First-principles data

zinc selenide (Pbam) by r2SCAN+rVV10 -> cell volume per atom 22.7 Å3/atom [lab value: ZnSe (F-43m): volume 22.76 Å³/atom (diffraction)]
Pt14CuGe (platinum copper germanide) (P4/mmm) by DFT (r2SCAN) -> density 19.76 g/cc, formation energy ΔE_cp relative to the most competing phases 22 meV/atom, cohesive energy 5.56 eV/atom, electronic density of states at the Fermi level N(E_F) 1.23 per eV per atom
NaLi3WO5 (sodium lithium tungsten oxide) (P-1) by DFT (r2SCAN) -> cell volume per atom 9.9 Å3/atom
Ni4Re2O11 (P321) by r2SCAN+U+rVV10 -> cell volume per atom 12.8 Å3/atom